Simulation summary

Task: estimate the PET-OMat-S (machine-learned potential) result for AgYO2 (No. 194).
Answer: volume 16.8 Å³/atom

Q: What does r²SCAN+rVV10 give for In2AsN (No. 115) (-2% biaxial strain parallel to (001))?
A: The volume is 20.9 Å³/atom.

Q: What does optB88-vdW give for MoTiSe4 (No. 187) (at 6 GPa)?
A: The volume is 19.8 Å³/atom.

Task: estimate the PBEsol result for GaAlN2 (Cm).
Answer: volume 10.9 Å³/atom

Task: estimate the PET-OMat-S (machine-learned potential) result for Sn6Mn6Hf (No. 191) (+0.75% uniaxial strain parallel to [0001]).
Answer: volume 17.6 Å³/atom

Q: What does MACE-MPA-0 (machine-learned potential) give for SnSi5C6 (No. 146) (+0.8% biaxial strain parallel to (0001))?
A: The volume is 11.6 Å³/atom.

Q: What does PBE give for In2AlSbAs2 (I-4m2) (-2% biaxial strain in the (001) plane)?
A: The volume is 28.9 Å³/atom.

Task: estimate the PBEsol result for MgCdZn2S4 (P3m1) (+1.5% biaxial strain in the (0001) plane).
Answer: volume 21.7 Å³/atom

Task: estimate the RPBE result for TiHfO4 (No. 119).
Answer: volume 13.2 Å³/atom

In experiments on unstrained TiBaO3 (P4mm), the volume is 12.81 Å³/atom (298 K, diffraction).
Q: What does PBEsol give for tetragonal TiBaO3 (+0.8% biaxial strain parallel to (100))?
A: The volume is 12.8 Å³/atom.

When LuNaS2 (R-3m) is measured, the volume is 21.49 Å³/atom (293 K, diffraction).
Task: estimate the r2SCAN result for LuNaS2 (No. 166).
Answer: volume 21.6 Å³/atom

Experimentally, SnAgLi2 (F-43m) has a volume of 17.58 Å³/atom (diffraction).
Task: estimate the r2SCAN result for SnAgLi2 (No. 216).
Answer: volume 17.6 Å³/atom